Computed values

Calculations on CaAl₂Si₂ (space group P-3m1) (+3% biaxial strain in the (0001) plane) with SevenNet-0 (machine-learned potential) (remark: without LO-TO splitting) yield a top zone-centre optical mode of 326 cm-1.

With PET-MAD-S 1.6 (machine-learned potential), we obtain for MgHfZr₂ (space group Pmm2) (remark: without LO-TO splitting) a top zone-centre optical mode of 251 cm-1.

With GFN1-xTB (tight binding), we obtain for SnSi₃ (space group P3m1) (on the lattice of GeSi3) (remark: without LO-TO splitting) a top zone-centre optical mode of 502 cm-1.

With SevenNet-l3i5 (machine-learned potential), we obtain for W3MoO12 (space group P4) (remark: without LO-TO splitting) a top zone-centre optical mode of 1006 cm-1.

Calculations on HgZnSSe (space group R3m) (+1% biaxial strain in the (0001) plane) with DFT-PBE (remark: without LO-TO splitting) yield a top zone-centre optical mode of 252 cm-1.

With MACE-MPA-0 (machine-learned potential), we obtain for Ni₃Pd (space group Fm-3m) (remark: without LO-TO splitting) a top zone-centre optical mode of 222 cm-1.

With PET-OMAD-S (machine-learned potential), we obtain for Nb3AsP2 (space group C2) (remark: without LO-TO splitting) a top zone-centre optical mode of 380 cm-1.

Calculations on RuGe (space group Pm-3m) (on the lattice of RuSi) with DFT-r2SCAN (remark: without LO-TO splitting) yield a top zone-centre optical mode of 218 cm-1.

With DFT-PBE, we obtain for Hf₃ZrSe₈ (space group P-42m) (remark: without LO-TO splitting) a top zone-centre optical mode of 227 cm-1.

Calculations on MoSiC₂ (space group P6₃mc) with SevenNet-l3i5 (machine-learned potential) (remark: without LO-TO splitting) yield a top zone-centre optical mode of 911 cm-1.

With MACE-MPA-0+D3(BJ) (machine-learned potential), we obtain for ZrHfO₄ (space group I-4m2) (remark: without LO-TO splitting) a top zone-centre optical mode of 569 cm-1.

With PBE+D3, we obtain for rhombohedral Sb (space group R-3m) (-2.4% biaxial strain in the (0001) plane) (remark: without LO-TO splitting) a top zone-centre optical mode of 147 cm-1. As measured, unstrained Sb (R-3m) has a highest zone-centre phonon of 155.8 cm⁻¹ (single crystal, 7 K, femtosecond pump-probe reflectivity).

With DFT-PBEsol, we obtain for VF₂ (space group P4₂/mnm) (remark: without LO-TO splitting) a top zone-centre optical mode of 471 cm-1.

With DFT-PBEsol, we obtain for KLaRu₂O₆ (space group Amm2) (+4.5% biaxial strain in the (001) plane) (remark: without LO-TO splitting) a top zone-centre optical mode of 629 cm-1.

With PET-OMat-S (machine-learned potential), we obtain for BeY₃PS₄ (space group P-43m) (remark: without LO-TO splitting) a top zone-centre optical mode of 600 cm-1.

With DFT-PBE, we obtain for RuAl2 (space group I4/mmm) (-0.5% biaxial strain in the (001) plane) (remark: without LO-TO splitting) a top zone-centre optical mode of 441 cm-1.